Calculated properties

BN in No. 42, uniaxial [010] strain of -3% by GFN1-xTB (tight binding) → calculated minimum direct energy gap 3.822 eV [measured: BN (hexagonal (layered), P63/mmc): smallest direct gap 6.42 eV (film, 300 K, photocurrent excitation spectroscopy)]